With LDA, we obtain for a (111)-oriented face-centered cubic Co surface (slab thickness = 6.1 Å) a magnetic moment per atom of 1.66 μB/atom.
With PBEsol, we obtain for a (10-10)-oriented Ti₂CrN₃ surface [P-3m1] (slab thickness = 7.7 Å) a vacuum work function of 3.70 eV.
Calculations on In₃TeSeS [Cm] with PET-MAD-S 1.6+D3(BJ) (machine-learned potential) yield a G_H of 13.63 GPa, an isotropic Young's modulus in the Voigt–Reuss–Hill (VRH) scheme of 34.57 GPa and a Poisson's ratio (Voigt–Reuss–Hill average) of 0.269.
With LAK, we obtain for Hf3SiO8 [Immm] a harmonic mean of the directional hole effective masses of 1.736 mₑ.
With PBEsol, we obtain for diopside (CaMgSi₂O₆) a computed band gap of 5.34 eV.
With LDA, we obtain for a (11-20)-oriented SnGe surface [P6₃/mmc] (slab thickness = 4.1 Å) a computed band gap of 0.00 eV.
Calculations on PtNi2Cu2Al5 [P3m1] with EAM (force field) yield a lowest zone-centre optic mode frequency (negative when imaginary) of 52.82 1/cm.
With revPBE, we obtain for a (11-20)-oriented BiSb surface [R3m] (slab thickness = 11.2 Å) an electron affinity (EA) of 4.16 eV.
Calculations on a (001)-oriented Ru₂Rh surface [C2/m] (slab thickness = 18.4 Å) with PBEsol yield a vacuum work function of 5.07 eV.
Calculations on Zr substituting for Sc in ScCl3 [R-3] (12.5% Zr) with r2SCAN+D3(BJ) yield a net μ_spin per cell of 0.998 Bohr magnetons and a largest local magnetic moment (spin contribution) of 0.581 Bohr magnetons.
With PBE, we obtain for CoAg [P-6m2] (remark: without LO-TO splitting) a highest Γ-point phonon frequency of 207 1/cm.
With PBE, we obtain for a (110)-oriented Cs₂LiCl₃ surface [Cmcm] (slab thickness = 4.2 Å) a mean nearest-neighbour distance of 2.615 Å, a geometric slab thickness excluding atomic radii of 2.951 Å and a shortest interatomic distance of 2.244 Å.
Calculations on a 2D sheet of Li₄OI₂ [I4/mmm] (layer count 3) with PBEsol+D3(BJ) yield an electron affinity (EA) of 1.76 eV.
With PW91, we obtain for the (11-20) surface of Sc3AlN4 [R-3m] (4.7 Å film) an electron affinity (EA) of 3.14 eV.
Calculations on MgZn₃Te₄ [P-43m] with PBE+D3(BJ) yield a computed max. energy gap near E_F of 1.496 eV and a computed gap between the highest occupied and lowest unoccupied levels of 1.496 eV. As measured, MgZn3Te4 (alloy, F-43m) has a band gap of 2.4 eV (UV-vis-NIR transmittance).
Calculations on Ge substituting for Sb in B2SbAs [P-4m2] (1 in 8) with PET-OMAD-S (machine-learned potential) yield a substitution energy of -0.28 eV.
Calculations on the (001) surface of NiB [Cmcm] (10.4 Å film) with PBEsol yield a vacuum work function of 5.29 eV.
Calculations on a (11-20)-oriented Al₂AsBi surface [R3m] (slab thickness = 8.4 Å) with revPBE yield an electron affinity (EA) of 3.90 eV.
Calculations on the Sb_Te defect in MoReS₃Te [P3m1] (on 1 of 4 sublattice sites) with optB88-vdW yield a DOS near E_F (about ±0.4 eV) of 0.272 states/eV per atom.
Calculations on a (11-20)-oriented CdZnSSe surface [P3m1] (slab thickness = 6.2 Å) with HSE06@PBE yield an E_vac − E_VBM of 6.67 eV.
Calculations on Se substituting for S (next to 3 Co and 1 S) in FeCo3S8 [R-3] (1 in 16) with PBEsol yield a unit-cell edge length a of 7.640 Å, a unit-cell parameter c of 9.345 Å, an avg. dopant–NN distance (4 neighbors) of 2.308 Å and a relative change in volume per atom of 1.112 %.
Calculations on the Sb_Te defect (site 2 of 2) in Cd₂Zn₃S₃Te₂ [R3m] (on 1 of 8 sublattice sites) with LDA (remark: doubtful: it includes the strain energy of another functional's geometry) yield a substitution energy of 1.29 eV.
With PBE, we obtain for SnGeSi₂O₈ [P1] a computed band gap of 3.32 eV.
Calculations on the As_Se defect (site 2 of 4) in Cd₂SSe [Pm] (on 1 of 8 sublattice sites) with PBE+D3 (remark: doubtful: it includes the strain energy of another functional's geometry) yield a substitution energy of 2.08 eV.